Zr3NbO in Pm-3m, No. 221 / DFT-r2SCAN / shear modulus 65 GPa / Young's modulus 170 GPa
kesterite-type CZTS / DFT-r2SCAN / formation energy -0.6 eV/atom [lab value: formation enthalpy = -468 kJ/mol, or -0.606 eV per atom (at 298 K, by reaction calorimetry from simple sulphides)]